First-principles data

Ca1 K4 O9 Si3 [Ama2] by r2SCAN -> electron DOS mass mde 0.49 m_e, Nc at room temperature 8.5e+18 cm⁻³, E_CB2 − E_CB1 1.16 eV, mh* 23 m_e, effective hole mass for density of states calculations 16 m_e, VB effective density of states at room temperature 1.6e+21 cm⁻³
Ag1 Au2 F8 [P1̄] by r2SCAN+rVV10 -> mean atomic volume 14 A^3/atom; vs observed: Ag1 Au2 F8 (P21/c): volume 14.38 Å³/atom (diffraction)
Na1 O6 Sb1 W1 [Imma] by r2SCAN -> electron DOS mass mde 3.6 m_e, Nc at room temperature 1.7e+20 cm⁻³, E_CB2 − E_CB1 0.01 eV, mh* 3.5 m_e, effective hole mass for density of states calculations 7.0 m_e, VB effective density of states at room temperature 4.7e+20 cm⁻³
Hf3 Ni2 Zn3 [P6̄2m] by r2SCAN -> Fermi-level DOS including spin-orbit effects 0.81 per eV per atom, cohesive energy with SOC 4.31 eV per atom
Al2 Te5 [C2/m] by r2SCAN+rVV10 -> incompressibility 20 GPa
CdZn2(PO4)2 [P-1] by r2SCAN -> energy above hull (E_hull) 8 meV atom⁻¹, energy of cohesion 4.67 eV per atom, density 4.71 g/cm^3
Zr4Cu2S [C2/m] by r2SCAN -> real part ε1 of the complex permittivity for 633 nm light -2.3, ε″(633 nm) 17
Ca4ZrN4 [P-1] by r2SCAN -> second-order elastic constant C11 163 GPa, second-order elastic constant C12 53.4 GPa, second-order elastic constant C13 64.2 GPa, second-order elastic constant C22 173 GPa, second-order elastic constant C23 53.8 GPa, second-order elastic constant C33 164 GPa
F4 Hg1 Li1 Tl1 [P2₁/m] by r2SCAN+rVV10 -> calculated Eg^dir (with SOC) 2.82 eV
As2 La1 O8 Sr1 [I4̄] by r2SCAN -> mean atomic volume 14 A^3/atom
Ba7 O2 Sb3 [I4/mmm] by r2SCAN+rVV10 -> NN Ba–O separation 2.66 Å, NN Ba–Sb separation 3.48 Å
Fe1 Hf1 Na1 S3 [P1̄] by r2SCAN -> valence-band separation Ev1 − Ev2 within the VBM spin channel 0.19 eV
Hf2MoCo [P4/mmm] by r2SCAN -> ε2 at 0.5 eV excluding the intraband (Drude) term 108, ε2 at 0.75 eV excluding the intraband (Drude) term 55, ε2 at 1 eV excluding the intraband (Drude) term 30, ε2 at 1.25 eV excluding the intraband (Drude) term 20, ε2 at 1.5 eV excluding the intraband (Drude) term 21, ε2 at 2 eV excluding the intraband (Drude) term 17
HfTaAl2 [P4/mmm] by r2SCAN -> real part ε1 of the complex permittivity for 633 nm light -4.5, ε″(633 nm) 18
C₈H₁₆Au₂N₈Pt [P1̄] by r2SCAN+rVV10 -> incompressibility 18 GPa
C3 Ga3 Sc2 Zr4 [C2/c] by r2SCAN -> Sc 3d orbital occupancy per atom 1.7, normalized first moment of the occupied Sc 3d projected density of states about EF -1.99 eV, Zr 4d orbital occupancy per atom 2.9, Ga 4s orbital occupancy per atom 1.2, normalized first moment of the occupied Ga 4s projected density of states about EF -5.86 eV, Ga 4p orbital occupancy per atom 2.3
Sr2Cu(SeO3)2Cl2 [P21/c] by r2SCAN+U -> average Bader charge of Sr 1.68 e, average Bader charge of Cu 1.26 e, average Bader charge of Se 2.03 e, average Bader charge of Cl -0.79 e, average Bader charge of O -1.19 e
H2 Ni3 O10 Ra1 V2 [R3̄m] by r2SCAN+U -> enthalpy of formation -2.0 eV per atom
K2 Tb1 Te4 Tm1 [P2/m] by r2SCAN+rVV10 shifted to the HSE06 gap (remark: 4f levels left out) -> calculated optical absorption onset relative to Eg 0.98 eV, lowest photon energy with direct absorption coefficient α_dir ≥ 10 μm⁻¹ 2.96 eV, optical absorption coefficient for vertical transitions at a wavelength of 589 nm 0.038 per μm, ideal PCE at 0.5 μm absorber thickness (direct transitions only) 5.4 %
Al1 Hf1 Ir1 [P6̄2m] by r2SCAN -> ε2 at 3 eV excluding the intraband (Drude) term 15, ε2 at 5 eV excluding the intraband (Drude) term 12
TmRh3C [Pm-3m] by r2SCAN -> shear modulus of elasticity 87.8 GPa, modulus of elasticity in tension 233 GPa, ν 0.32, density 11.6 g/cm^3, inverse volume compressibility 221 GPa, universal anisotropy index A^U 0.01
F12 K1 Li4 Pd3 [Im3̄] by r2SCAN -> spectral reflectance R(λ) at 450 nm 9 %, spectral reflectance R(λ) at 550 nm 8 %, spectral reflectance R(λ) at 633 nm 8 %, spectral reflectance R(λ) at 650 nm 8 %
B1 PbTe by r2SCAN+rVV10 -> shear modulus of elasticity 27.5 GPa, modulus of elasticity in tension 68.4 GPa, ν 0.24, density 8.13 g/cm^3, inverse volume compressibility 44.7 GPa, universal anisotropy index A^U 2.6; vs observed: shear modulus 22 GPa (cubic, 293 K, polycrystal average from single-crystal data), Young's modulus 56.9 GPa, Poisson's ratio 0.28 (300 K, ultrasonic pulse-echo), density 8.16 g/cm³ (given as specific gravity), bulk modulus 45.6 GPa (rock salt, 0 K, ultrasonic wave velocity in single crystal)
body-centered cubic Al by r2SCAN -> Al 3p orbital occupancy per atom 2.0, normalized first moment of the occupied Al 3p projected density of states about EF -4.55 eV
Ni7 P5 Si2 [Pbcn] by r2SCAN -> NN Ni–P separation 2.20 Å, NN Ni–Si separation 2.26 Å
C1 Li2 Na1 Ni1 O7 P1 [P2₁] by r2SCAN+U -> O 2p orbital occupancy per atom 5.0, centroid of the occupied O 2p PDOS (E_VBM = 0) -3.16 eV
Cl6 Ge1 Sc1 Tl1 [P312] by r2SCAN+rVV10 shifted to the HSE06 gap -> lowest photon energy with direct absorption coefficient α_dir ≥ 1 μm⁻¹ 4.21 eV, calculated optical absorption onset relative to Eg 0.15 eV, lowest photon energy with direct absorption coefficient α_dir ≥ 10 μm⁻¹ 4.24 eV, optical absorption coefficient for vertical transitions at a wavelength of 589 nm 0.00 per μm, ideal PCE at 0.5 μm absorber thickness (direct transitions only) 0.0 %
Ac1 Cr1 O8 P2 [P3̄] by HSE06 -> calculated bandgap energy 5.4 eV
Cu1 Ga1 [C2/m] by r2SCAN -> unscreened Drude plasma frequency ħω_p 7.63 eV, minimum Drude plasma frequency over polarization directions 7.30 eV, energy of the lowest plasmon mode 14.35 eV, plasmonic quality factor −ε1/ε2 at 633 nm 0.52, solar-weighted absorptance of an optically thick sample 29 %, visible transmittance T_vis at a film thickness of 10 nm 16 %
Bi1 Br6 Cd1 K1 [P3̄1c] by r2SCAN+rVV10 -> NN Cd–Br separation 2.78 Å, NN Bi–Br separation 2.87 Å, NN K–Br separation 3.23 Å
Ni1 Rh1 Sn2 [P3̄m1] by r2SCAN -> mean Bader atomic volume of nickel 14.1 Å^3, mean Bader atomic volume of rhodium 19.4 Å^3, mean Bader atomic volume of tin 19.4 Å^3
Al2 Hf1 Mn1 [P4/mmm] by r2SCAN -> ρ × λ (worst axis) 22.4 ×10⁻¹⁶ Ω m²